Simulation summary

[TASK] tetragonal Zr₂TiCu in P4/mmm: density of electronic states g(E) within roughly 0.2 eV on either side of the Fermi level = 0.676 states/eV per atom, mean magnitude of the group velocity on the Fermi surface = 3.100 10⁵ m/s
[WC] Ti2SiGe3 in C2: density of electronic states g(E) within roughly 0.2 eV on either side of the Fermi level = 0.367 states/eV per atom
[BEEF-vdW] monoclinic VTiGe₄ in C2/m: density of electronic states g(E) within roughly 0.2 eV on either side of the Fermi level = 0.609 states/eV per atom
[hybrid DFT (HSE06)] orthorhombic La₂PtSn₃ in Imm2: density of electronic states g(E) within roughly 0.2 eV on either side of the Fermi level = 0.430 states/eV per atom
[AM05] SrPd2Sn2 in C2/m: density of electronic states g(E) within roughly 0.2 eV on either side of the Fermi level = 0.459 states/eV per atom
[hybrid DFT (HSE06)] tetragonal RhPd₅ in P4/mmm, -1% (100) biaxial strain: density of electronic states g(E) within roughly 0.2 eV on either side of the Fermi level = 1.034 states/eV per atom, ΔE vs. the undeformed cell = 2.634 meV/atom, average in-plane normal stress (+ tensile, − compressive) = -2.608 GPa
[DFT (LDA)] Sc2MoGa5 in I4mm: density of electronic states g(E) within roughly 0.2 eV on either side of the Fermi level = 0.436 states/eV per atom
[HSE12] tetragonal HfTaAg in P4/nmm: density of electronic states g(E) within roughly 0.2 eV on either side of the Fermi level = 0.571 states/eV per atom
[DFT (LDA)] tetragonal Hf₂MoRu in P4/mmm: density of electronic states g(E) within roughly 0.2 eV on either side of the Fermi level = 0.793 states/eV per atom, mean magnitude of the group velocity on the Fermi surface = 5.155 10⁵ m/s
[PBEsol+SOC] AlB2-type NbB₂ in P6/mmm, +0.8% (101̄0) biaxial strain: density of electronic states g(E) within roughly 0.2 eV on either side of the Fermi level = 0.342 states/eV per atom, mean magnitude of the group velocity on the Fermi surface = 8.183 10⁵ m/s, ΔE vs. the undeformed cell = 2.323 meV/atom, average in-plane normal stress (+ tensile, − compressive) = 5.097 GPa
[DFT (PBEsol)] cubic Co₄N in Pm3̄m, +1.5% (111) biaxial strain: density of electronic states g(E) within roughly 0.2 eV on either side of the Fermi level = 1.331 states/eV per atom, spin polarization around the Fermi energy = -79.24 %, highest spin moment of any atom = 1.936 Bohr magnetons, ΔE vs. the undeformed cell = 4.943 meV/atom, average in-plane normal stress (+ tensile, − compressive) = 5.224 GPa [lab value: Co4N (Pm-3m): ordered moment = 1.75 μB (film, for Co, 17 K, polarised neutron reflectivity at 0.5 T)]
[r2SCAN+SOC] trigonal VTe₂ in P3̄m1 (remark: doubtful: the cells may be in different spin or electronic states, so their differences needn't come from the stated change): density of electronic states g(E) within roughly 0.2 eV on either side of the Fermi level = 0.750 states/eV per atom, highest spin moment of any atom = 1.665 Bohr magnetons